DFT-PBE predicts that boron monosulfide (space group R3̄m, no. 166) has a mass per unit volume of 2.16 g/cc and an E_coh per atom of 5.06 eV per atom.
r2SCAN+rVV10 predicts that Ni₃Zr₃Sb₄ (space group I4̄3d, no. 220) has a bulk modulus B0 of 133 GPa.
r2SCAN+U predicts that NiMnO(PO4) (space group C2/c) has a mean atomic volume of 10.8 Å3/atom.
r2SCAN+U gives V₂Li₃O₅ (space group P1̄, no. 2) a theoretical Eg of 0.60 eV.
r2SCAN+D3 gives NbON (space group Pmmn) a heat of formation of -1.86 eV per atom.
DFT-PBE gives Ni₂NbTaSi₂ (space group Pmn2₁, no. 31) a mean atomic volume of 13.6 Å3/atom.
DFT-PBE predicts that Sn₃Ag₄Se₅ (space group R3m, no. 160) has a heat of formation of -0.22 eV per atom.
As measured, AgF2 (Pbca) has a volume of 13.80 Å³/atom (diffraction). DFT-r2SCAN predicts that silver(II) fluoride (space group P4₁2₁2, no. 92) has a mean atomic volume of 14.0 Å3/atom.